Simulation summary

crystal  space group  functional  r2SCAN gap with the coupling [eV]  experimental value
ZnScInO4  Imma  r²SCAN with spin–orbit coupling  3.01  -
barium sulphate (BaSO4)  P2_1/c  r²SCAN with spin–orbit coupling  6.73  -
zinc triflimide (ZnC4N2S4O8F12)  P2_1/c  r²SCAN with spin–orbit coupling  6.43  -
CsRbPdF4  Pmmm  r²SCAN with spin–orbit coupling  2.16  -
cadmium dichloride (CdCl2)  P-3m1  r²SCAN with spin–orbit coupling  4.23  CdCl2 (R-3m): band gap = 6.4 eV (single crystal, near-normal-incidence reflectance)
RbAcCr2O8  P-3m1  r²SCAN with spin–orbit coupling  3.12  -
SbP5  Cm  r²SCAN with spin–orbit coupling  0.68  -
NaRhP2O7  P2_1  r²SCAN with spin–orbit coupling  1.88  -
Ca2ZnSnF8  P2/m  r²SCAN with spin–orbit coupling  3.59  -
C10H19Cl2N5O2  P2_1  r²SCAN with spin–orbit coupling  4.86  -
SbXe2F9  Cc  r²SCAN with spin–orbit coupling  2.53  -
Cs4PCl  R-3m  r²SCAN with spin–orbit coupling  0.23  -
C14H18O4  P21  r²SCAN with spin–orbit coupling  3.38  -
HgS2O7  P21/c  r²SCAN with spin–orbit coupling  3.32  -
CuCoSnS4  Imma  r²SCAN with spin–orbit coupling  0.56  -
SrH2Br4  I-42d  r²SCAN with spin–orbit coupling  4.57  -